Calculated properties

With r²SCAN, we obtain for AlSb (under biaxial strain of +3% in the (001) plane, other dimensions fixed) an energy relative to the unstrained cell of 19.51 meV/atom and a mean in-plane stress, positive in tension of 3.343 GPa.

With PET-OMat-S (machine-learned potential), we obtain for Li2TaNbO6 [R3] (+2.25% (0001) biaxial strain) a volume of 11.3 Å³/atom.

With PBE+D3(BJ), we obtain for In2AlP3 [I-4m2] a lowest optical phonon at the zone centre (negative if imaginary) of 61.24 cm⁻¹.

Calculations on Mn2GaAlSn2 [P4mm] with SCAN (remark: doubtful: it includes the strain energy of another functional's geometry) yield an energy of formation of -0.10 eV/atom.

With HSE06, we obtain for CuReO4 [Fd-3m] a calculated band gap of 2.86 eV.

With PBEsol, we obtain for Pb2HfZrO6 [I4mm] (+2% (110) biaxial strain) a volume of 14.6 Å³/atom.

With PBEsol, we obtain for YNbO4 [P21/c] a mean distance from the Y site to its 6 nearest neighbours of 2.250 Å.

With PBEsol, we obtain for Hf3VO8 [Cmmm] (on the lattice of Hf3ZrO8) a net moment of 0.08 μB/atom.

Calculations on SiO2 [P6222] with HSE06 (remark: doubtful: it includes the strain energy of another functional's geometry) yield an energy relative to the P3221 structure of 2.74 meV/atom.

With PBE, we obtain for Cu2InGaO4 [P-3m1] (+1.2% (0001) biaxial strain) a lattice constant a of 3.230 Å, a lattice constant c of 11.60 Å, a density of 5.953 g/cm³, a mean distance to the nearest neighbour of 1.929 Å, a shortest distance from O to its first shell of neighbours of 1.859 Å and a longest distance from O to its first shell of neighbours of 2.092 Å.

Calculations on a 2D sheet of MoReSe3S (ε = +2.4% along the shortest lattice translation, zero transverse strain) with PBEsol yield a density of states within about 0.2 eV of the Fermi level of 0.549 states/eV per atom, an energy relative to the unstrained cell of 5.124 meV/atom and a uniaxial stress, positive in tension of 1.995 N/m.

With PBEsol, we obtain for ScBa2NbO6 [P4/mmm] (+3% biaxial strain in the (001) plane) a volume of 14.5 Å³/atom.

Calculations on ZrSi4C5 [R3m] with PET-OMat-S (machine-learned potential) yield a volume of 11.6 Å³/atom.

Calculations on GeSiC2 [P-4m2] (-0.75% biaxial strain in the (001) plane) with HSE06@PBE yield a calculated smallest direct gap of 2.700 eV.

Calculations on Sn2GeSi [P-4m2] with HSE06 yield a calculated band gap of 0.60 eV.

In the lab, SrTiO3 (cubic perovskite, Pm-3m) shows a highest zone-centre phonon of 546 cm⁻¹ (earlier experimental reports). With PBEsol, we obtain for SrTiO3 [R3m] (remark: without LO-TO splitting) a top optical phonon of 544 cm-1.